{"formula": "TaHfC2", "sg": "R-3m", "case": "on the lattice of TaNbC2", "xc": "rev-vdW-DF2", "density of states within about 0.2 eV of the Fermi energy [states/eV per atom]": 0.259, "mean magnitude of the group velocity on the Fermi surface [10⁵ m/s]": 7.838}
{"formula": "hcp Mg", "case": "+4.5% (10-10) biaxial strain", "xc": "DFT-LDA", "density of states within about 0.2 eV of the Fermi energy [states/eV per atom]": 0.432, "mean magnitude of the group velocity on the Fermi surface [10⁵ m/s]": 9.977, "intraband plasma frequency ω_p (isotropic average) [eV]": 8.113, "(ρλ)_avg over directions [10⁻¹⁶ Ω m²]": 9.140}
{"formula": "LaAuGe", "sg": "No. 186", "case": "+1.5% (0001) biaxial strain", "xc": "WC+SOC", "remark": "doubtful", "density of states within about 0.2 eV of the Fermi energy [states/eV per atom]": 0.171}
{"formula": "perovskite MgCNi3", "case": "-3.6% (001) biaxial strain", "xc": "DFT (PBEsol)", "density of states within about 0.2 eV of the Fermi energy [states/eV per atom]": 0.800, "intraband plasma frequency ω_p (isotropic average) [eV]": 3.518, "ħω_p,ab [eV]": 3.526, "intraband plasma frequency ω_p (E ∥ c) [eV]": 3.503, "(ρλ)_avg over directions [10⁻¹⁶ Ω m²]": 10.60, "ρλ perpendicular to the c-axis [10⁻¹⁶ Ω m²]": 10.73, "experiment": "unstrained MgCNi3 (Pm-3m): plasma energy = 2.11 eV (polycrystal, 300 K, Drude-Lorentz fit to infrared conductivity)"}
{"formula": "InPd", "sg": "No. 187", "xc": "DFT (PBEsol)", "density of states within about 0.2 eV of the Fermi energy [states/eV per atom]": 0.439, "mean magnitude of the group velocity on the Fermi surface [10⁵ m/s]": 7.537, "intraband plasma frequency ω_p (isotropic average) [eV]": 6.952, "ħω_p,ab [eV]": 6.230, "intraband plasma frequency ω_p (E ∥ c) [eV]": 8.208, "(ρλ)_avg over directions [10⁻¹⁶ Ω m²]": 9.438}
{"formula": "TiNb2CN2", "sg": "P-6m2", "xc": "r2SCAN meta-GGA", "density of states within about 0.2 eV of the Fermi energy [states/eV per atom]": 0.672}
{"formula": "fcc Al", "case": "at 15 GPa", "xc": "PBE+D4", "density of states within about 0.2 eV of the Fermi energy [states/eV per atom]": 0.337, "mean magnitude of the group velocity on the Fermi surface [10⁵ m/s]": 14.79, "intraband plasma frequency ω_p (isotropic average) [eV]": 12.40, "(ρλ)_avg over directions [10⁻¹⁶ Ω m²]": 5.194, "experiment": "Al (Fm-3m) at ambient pressure: plasma energy = 14.76 eV (Drude parameter), product of resistivity and mean free path = 7.6 10⁻¹⁶ Ω m² (single crystal, by Fuchs' model, residual resistivity against thickness)"}
{"formula": "Ti2PtAl", "sg": "P3m1", "case": "on the lattice of Ti2CuAl", "xc": "DFT (PBE)", "density of states within about 0.2 eV of the Fermi energy [states/eV per atom]": 0.725}